DFT results

r²SCAN gives CoO₉Ru₂Sr₃ (P1̄, #2) a net magnetic moment μ of 0.3 μ_B/atom. PET-MAD-S 1.6 (machine-learned potential) gives InN₃Sc₂ (I4/mmm, #139) a formation energy per atom of -1.4 eV/atom. LDA predicts that Pt (Fm3̄m, #225) has a N(E) within ~0.2 eV of EF of 1.735 states/eV per atom and an average electron speed at the Fermi level of 4.442 10⁵ m/s. LDA predicts that FeB2N3 (R32) (no spin) (remark: doubtful: it includes the strain energy of another functional's geometry) has an energy difference E − E(FM start) of 7.32 meV per Fe atom. vdW-DF-C09 gives ordered Mg₀.₇₅Zn₀.₂₅O (C2/m, #12) a V/N of 10 Å3/atom. RPBE predicts that AgAuCd₂ (Fm3̄m, #225) (constrained to the AuAgZn₂ lattice) has a calculated band gap of 0.0 eV. PBE gives N₂O₃Ti₃ (Cmc2₁, #36) (biaxially strained by +0.8% in the (001) plane) a lattice parameter a of 3.787 Å, a lattice constant b of 9.999 Å, a unit cell dimension c of 9.985 Å, a density of 3.858 g/cc, an avg. NN distance rNN of 1.938 Å and a distance from oxygen to the closest atom in its first coordination shell of 1.922 Å. GFN1-xTB (tight binding) gives Sn3Ge4Si3 (Cm) (-2% biaxial strain in the (001) plane) an E_strain of 6.719 meV per atom and an average of the two in-plane principal stresses (tension taken as positive) of -1.968 GPa. PBEsol gives Mg2TlAlBr8 (Cmmm) a me* of 0.49 m_0. PBE gives FeNi₃ (I4/mmm, #139) (remark: doubtful: it includes the strain energy of another functional's geometry) an energy relative to the P2/m phase of -39.68 meV per atom. PBE gives BaSc2SnO6 (R32) (remark: doubtful) a directionally averaged hole effective mass (harmonic mean) of 1.867 m_0. PBE predicts that NbO₅Ta (Pmm2, #25) (-3% [001] uniaxial strain) has a lattice parameter a of 3.869 Å, a lattice constant b of 13.14 Å, a unit cell dimension c of 3.833 Å, a density of 6.030 g/cc, an avg. NN distance rNN of 1.912 Å and a distance from tantalum to the closest atom in its first coordination shell of 1.906 Å. HSE06@PBE gives 1T-HfS2 (P-3m1) (-1% biaxial strain in the (0001) plane) a calculated minimum vertical band gap of 2.762 eV. r²SCAN gives Nb₂O₉Pb₄ (P3̄m1, #164) a formation energy per atom of -2.0 eV/atom. PBE predicts that HfNbO₆Sr₂ (P4/mmm, #123) has a V/N of 14 Å3/atom. MS2 gives Ge2SbGaTe5 (P3m1) (remark: doubtful: it includes the strain energy of another functional's geometry) a formation energy per atom of -0.1 eV/atom. In the lab, unstrained BiCl3 (Pna21) shows a volume of 27.58 Å³/atom (diffraction). PBEsol predicts that BiCl3 (Pm-3m) (+1% biaxial strain in the (001) plane) has a V/N of 39 Å3/atom. PBEsol gives YCu (Pm-3m) (remark: without LO-TO splitting) an ω_max(Γ) of 148 cm-1. PBE predicts that GaIn₂P₂Sb (I4mm, #107) has a V/N of 23 Å3/atom. HSE06@PBE predicts that PtSe₈Sn₃ (C2/m, #12) (biaxially strained by +1% in the (001) plane) has a calculated minimum vertical band gap of 1.357 eV. PBEsol gives Hf2Zn (I4/mmm) a N(E) within ~0.2 eV of EF of 0.741 states/eV per atom, an average electron speed at the Fermi level of 3.895 10⁵ m/s and a m.p. of 1409 K. PBE gives TiNiSi (P-62m) a N(E) within ~0.2 eV of EF of 0.629 states/eV per atom. LDA gives beta-GaS (P63/mmc) a lowest Γ-point phonon frequency excluding acoustic modes (imaginary reported as negative) of 26.24 cm-1. PBEsol+D3 predicts that ordered In₀.₄Al₀.₆P₀.₄As₀.₆ (R3m, #160) (under an applied pressure of 2 GPa) has a calculated minimum vertical band gap of 1.099 eV.